With HSE06, we obtain for Na₂O₃Pt (C2/m, #12) an atomic volume of 11.2 A^3/atom. Experiment gives Na2O3Pt (C2/c) a volume of 11.23 Å³/atom (diffraction).